As measured, SiC (3C, F-43m) at ambient pressure has a hole mass of 0.45 m_e. We ran GFN1-xTB (tight binding) on 3C-carborundum (space group F-43m) (at 10 GPa) and found that its hole mass (harmonic mean over directions) is 0.730 m_e.

As measured, MgH2O2 (P-3m1) has a volume of 8.15 Å³/atom (diffraction). We ran PET-OMat-S+D3(BJ) (machine-learned potential) on brucite MgH2O2 and found that its volume is 7.9 Å³ per atom.